DFT results

With PBE, we obtain for RbCuAlN2 in P-4m2, No. 115 (ε_biax = -0.5% in the (001) plane) a lattice parameter a of 3.666 Å, a length of lattice vector c of 6.369 Å, a crystallographic density Dx of 3.957 g/cm3, a mean nearest-neighbor separation of 2.196 Å, a distance from copper to the closest atom in its first coordination shell of 1.985 Å and a maximum first-shell bond length around copper of 1.985 Å.

With PBE+D3(BJ), we obtain for ScTaSb2Cl2 in P2/m (at 4 GPa) a lattice parameter a of 6.309 Å, a b-axis length of 3.087 Å, a length of lattice vector c of 6.552 Å, a crystallographic density Dx of 7.050 g/cm3, a mean nearest-neighbor separation of 2.610 Å and a distance from chlorine to the closest atom in its first coordination shell of 2.497 Å.

With PBE, we obtain for a two-dimensional structure of GeSSe a lattice parameter a of 3.540 Å, a mean nearest-neighbor separation of 2.495 Å and a distance between the outermost atomic planes of 2.909 Å.

Calculations on Sn2WSiO8 in R3m, No. 160 (under 0.5 GPa pressure) with r²SCAN yield a lattice parameter a of 5.811 Å, a length of lattice vector c of 32.41 Å, a crystallographic density Dx of 3.035 g/cm3, a mean nearest-neighbor separation of 1.753 Å, a distance from silicon to the closest atom in its first coordination shell of 1.591 Å and a maximum first-shell bond length around silicon of 1.631 Å.

In experiments on HgSe (F-43m), a = 6.085 Å and the density is 8.266 g/cm³ (tiemannite). Calculations on zinc-blende mercuric selenide with r²SCAN yield a lattice parameter a of 6.193 Å, a crystallographic density Dx of 7.817 g/cm3 and a mean nearest-neighbor separation of 2.682 Å.

With LDA, we obtain for MnNiP in P-62m, No. 189 a lattice parameter a of 5.723 Å, a length of lattice vector c of 3.376 Å, a crystallographic density Dx of 7.523 g/cm3, a mean nearest-neighbor separation of 2.211 Å, a distance from manganese to the closest atom in its first coordination shell of 2.288 Å and a maximum first-shell bond length around manganese of 2.624 Å.

Calculations on Ru2IrAg in Pmm2 with PBEsol yield a lattice parameter a of 2.713 Å, a b-axis length of 17.71 Å, a length of lattice vector c of 4.770 Å, a crystallographic density Dx of 14.56 g/cm3, a mean nearest-neighbor separation of 2.634 Å and a distance from ruthenium to the closest atom in its first coordination shell of 2.581 Å.

With PBE, we obtain for Ru2CoAgAl4 in R-3m, No. 166 a lattice parameter a of 4.249 Å, a length of lattice vector c of 20.90 Å, a crystallographic density Dx of 7.269 g/cm3 and a mean nearest-neighbor separation of 2.511 Å.

Calculations on HfZr3O8 in Amm2, No. 38 (ε_biax = +3% in the (001) plane) with PBEsol yield a lattice parameter a of 3.686 Å, a b-axis length of 7.369 Å, a length of lattice vector c of 10.22 Å, a crystallographic density Dx of 6.940 g/cm3, a mean nearest-neighbor separation of 2.098 Å and a distance from oxygen to the closest atom in its first coordination shell of 2.088 Å.

Calculations on Sn3Ge3Si4 in Imm2, No. 44 ([010] axis strained uniaxially by +1.5%) with PBE yield a lattice parameter a of 4.125 Å, a b-axis length of 4.241 Å, a length of lattice vector c of 29.60 Å, a crystallographic density Dx of 4.403 g/cm3, a mean nearest-neighbor separation of 2.512 Å and a distance from tin to the closest atom in its first coordination shell of 2.597 Å.

Calculations on Sr2TaVO7 in Cmcm with PBE+U yield a lattice parameter a of 3.959 Å, a b-axis length of 26.22 Å and a length of lattice vector c of 5.673 Å.

Calculations on Hf3Ti2Ga3 in P63/mcm (+0.8% biaxial strain in the (0001) plane) with PBEsol yield a lattice parameter a of 7.846 Å, a length of lattice vector c of 5.362 Å, a crystallographic density Dx of 9.764 g/cm3, a mean nearest-neighbor separation of 2.725 Å, a distance from hafnium to the closest atom in its first coordination shell of 2.739 Å and a maximum first-shell bond length around hafnium of 3.323 Å.

With PBE, we obtain for SrCaV2O6 in P4/mmm, No. 123 a lattice parameter a of 3.837 Å, a length of lattice vector c of 7.659 Å, a crystallographic density Dx of 4.793 g/cm3 and a mean nearest-neighbor separation of 2.066 Å.

Calculations on FePtNi2 in P2/m, No. 10 (ε_biax = +1.5% in the (010) plane) with PBEsol yield a lattice parameter a of 5.220 Å, a b-axis length of 3.554 Å, a length of lattice vector c of 8.198 Å, a crystallographic density Dx of 12.64 g/cm3, a mean nearest-neighbor separation of 2.499 Å and a distance from nickel to the closest atom in its first coordination shell of 2.451 Å.

Experiment gives FeS2 (Pnnm) a = 4.445, b = 5.425, c = 3.386 Å (diffraction, on the paper's own axes) and a density of 4.887 g/cm³ (marcasite). With PBEsol, we obtain for marcasite iron(II) disulfide in Pnnm, No. 58 a lattice parameter a of 4.370 Å, a b-axis length of 5.338 Å, a length of lattice vector c of 3.347 Å, a crystallographic density Dx of 5.103 g/cm3 and a mean nearest-neighbor separation of 2.195 Å.

With PBE, we obtain for Fe2PtNi9 in P4/mmm a lattice parameter a of 3.586 Å, a length of lattice vector c of 10.73 Å, a crystallographic density Dx of 10.05 g/cm3 and a mean nearest-neighbor separation of 2.498 Å.

Experiment gives Cu6Sn5 (C2/c) a = 11.022, b = 7.282, c = 9.827 Å (on the paper's own axes). Experiment gives unstrained Cu6Sn5 (η, P63/mmc) a density of 8.28 g/cm³ (298 K). With PBEsol, we obtain for Cu6Sn5 in C2/c, No. 15 (ε_biax = -1% in the (001) plane) a lattice parameter a of 10.78 Å, a b-axis length of 7.188 Å, a length of lattice vector c of 9.878 Å, a crystallographic density Dx of 8.556 g/cm3, a mean nearest-neighbor separation of 2.566 Å and a distance from tin to the closest atom in its first coordination shell of 2.601 Å.

Calculations on Cr2NbMoN4 in P3m1 (+1.5% biaxial strain in the (0001) plane) with PBEsol yield a lattice parameter a of 2.823 Å, a length of lattice vector c of 10.74 Å, a crystallographic density Dx of 7.812 g/cm3, a mean nearest-neighbor separation of 2.085 Å, a distance from chromium to the closest atom in its first coordination shell of 2.033 Å and a maximum first-shell bond length around chromium of 2.082 Å.

Calculations on Cd2SSe in P4/mmm, No. 123 ([001] axis strained uniaxially by -1.6%) with PBEsol yield a lattice parameter a of 3.924 Å, a length of lattice vector c of 5.444 Å, a crystallographic density Dx of 6.654 g/cm3, a mean nearest-neighbor separation of 2.722 Å, a distance from selenium to the closest atom in its first coordination shell of 2.722 Å and a maximum first-shell bond length around selenium of 2.775 Å.

Calculations on Zr6CN3 in R3, No. 146 (ε_biax = -1.5% in the (0001) plane) with r²SCAN yield a lattice parameter a of 5.590 Å, a length of lattice vector c of 15.98 Å, a crystallographic density Dx of 6.927 g/cm3, a mean nearest-neighbor separation of 2.261 Å, a distance from zirconium to the closest atom in its first coordination shell of 2.256 Å and a maximum first-shell bond length around zirconium of 2.312 Å.

In experiments on AlPO4 (berlinite (α-quartz type), P3121) at ambient pressure, a = 4.942, c = 10.97 Å (298 K, X-ray diffraction). In experiments on AlPO4 (berlinite, hexagonal, P3121) at ambient pressure, the density is 2.618 g/cm³ (X-ray). With PBE, we obtain for berlinite AlPO4 in P3221 (at 20 GPa) a lattice parameter a of 4.426 Å, a length of lattice vector c of 10.51 Å, a crystallographic density Dx of 3.407 g/cm3, a mean nearest-neighbor separation of 1.571 Å, a distance from oxygen to the closest atom in its first coordination shell of 1.538 Å and a maximum first-shell bond length around oxygen of 1.541 Å.

Calculations on AlB3N4 in P-6m2, No. 187 (under 8 GPa pressure) with rev-vdW-DF2 yield a lattice parameter a of 2.609 Å, a length of lattice vector c of 22.73 Å, a crystallographic density Dx of 2.861 g/cm3, a mean nearest-neighbor separation of 1.553 Å, a distance from boron to the closest atom in its first coordination shell of 1.506 Å and a maximum first-shell bond length around boron of 1.507 Å.

As measured, LaNi2Ge2 (I4/mmm) has a = 4.186, c = 9.904 Å (ThCr2Si2-type body-centred tetragonal, 300 K, powder XRD). With PBEsol, we obtain for LaNi2Ge2 in I4/mmm, No. 139 a lattice parameter a of 4.154 Å, a length of lattice vector c of 9.785 Å, a crystallographic density Dx of 7.900 g/cm3, a mean nearest-neighbor separation of 2.533 Å, a distance from nickel to the closest atom in its first coordination shell of 2.364 Å and a maximum first-shell bond length around nickel of 2.364 Å.

With PBE, we obtain for Co2CS in Pmn21 (-0.5% biaxial strain in the (010) plane) a lattice parameter a of 2.749 Å, a b-axis length of 6.201 Å, a crystallographic density Dx of 6.079 g/cm3, a mean nearest-neighbor separation of 1.966 Å, a distance from carbon to the closest atom in its first coordination shell of 1.830 Å and a maximum first-shell bond length around carbon of 1.969 Å.

Calculations on CdZn3O4 in Cm (at 4 GPa) with PBE yield a lattice parameter a of 12.25 Å, a b-axis length of 3.325 Å, a length of lattice vector c of 5.793 Å, a crystallographic density Dx of 5.923 g/cm3, a mean nearest-neighbor separation of 2.006 Å and a distance from zinc to the closest atom in its first coordination shell of 1.959 Å.

Measurements on Cu2Te (anti-CaF2 type, Fm-3m) at ambient pressure find a = 6.11 Å. Measurements on Cu2Te (phase not stated) at ambient pressure find a density of 7.27 g/cm³. With PBE, we obtain for Cu2Te in Fm-3m (at 9 GPa) a lattice parameter a of 5.973 Å, a crystallographic density Dx of 7.939 g/cm3, a mean nearest-neighbor separation of 2.586 Å, a distance from copper to the closest atom in its first coordination shell of 2.586 Å, a maximum first-shell bond length around copper of 2.586 Å and a volume strain εV of -9.476 %.

Calculations on SiGe in I-4m2, No. 119 with PBE yield a lattice parameter a of 5.029 Å, a length of lattice vector c of 2.737 Å, a crystallographic density Dx of 4.833 g/cm3 and a mean nearest-neighbor separation of 2.606 Å.

Calculations on TiNbGa2 in Pmmm (-2.25% biaxial strain in the (001) plane) with LDA yield a lattice parameter a of 2.725 Å, a b-axis length of 3.833 Å, a length of lattice vector c of 5.650 Å, a crystallographic density Dx of 7.886 g/cm3, a mean nearest-neighbor separation of 2.724 Å and a maximum first-shell bond length around gallium of 2.903 Å.

When unstrained CuSe (hexagonal, P63/mmc) is measured, a = 3.94, c = 17.26 Å. When unstrained CuSe (klockmannite, P63/mmc) is measured, the density is 6.122 g/cm³ (298 K, X-ray density). Calculations on klockmannite CuSe in P63/mmc (+2% biaxial strain in the (0001) plane) with PBEsol yield a lattice parameter a of 4.039 Å, a length of lattice vector c of 17.05 Å, a crystallographic density Dx of 5.896 g/cm3, a mean nearest-neighbor separation of 2.385 Å, a distance from copper to the closest atom in its first coordination shell of 2.332 Å and a maximum first-shell bond length around copper of 2.440 Å.

With PBE, we obtain for Ru3Fe2Ge2Si in Pbam, No. 55 a lattice parameter a of 5.349 Å, a b-axis length of 9.944 Å and a length of lattice vector c of 3.969 Å.

Calculations on Ti5W3C4 in R3m, No. 160 (ε_biax = -0.5% in the (0001) plane) with PBEsol yield a lattice parameter a of 2.999 Å, a length of lattice vector c of 57.73 Å, a crystallographic density Dx of 9.296 g/cm3, a mean nearest-neighbor separation of 2.089 Å, a distance from titanium to the closest atom in its first coordination shell of 2.063 Å and a maximum first-shell bond length around titanium of 2.097 Å.

Experiment gives HfSi (Pnma) a = 6.889, b = 3.772, c = 5.223 Å (diffraction, on the paper's own axes) and a density of 10.27 g/cm³ (FeB type). With PBEsol, we obtain for FeB-type hafnium monosilicide in Pnma, No. 62 a lattice parameter a of 6.842 Å, a b-axis length of 3.765 Å, a length of lattice vector c of 5.210 Å, a crystallographic density Dx of 10.22 g/cm3, a mean nearest-neighbor separation of 2.572 Å and a distance from silicon to the closest atom in its first coordination shell of 2.455 Å.